Calculated properties

* Cd3Zn2Se5 (space group R3m, #160), +1.5% biaxial strain in the (11-20) plane: r2SCAN volume 27 Å³/atom
* WS2 (space group P6_3/mmc, #194), -1% biaxial strain in the (0001) plane: LDA volume 17 Å³/atom; vs lab value: unstrained WS2 (P63/mmc): volume 17.68 Å³/atom (diffraction)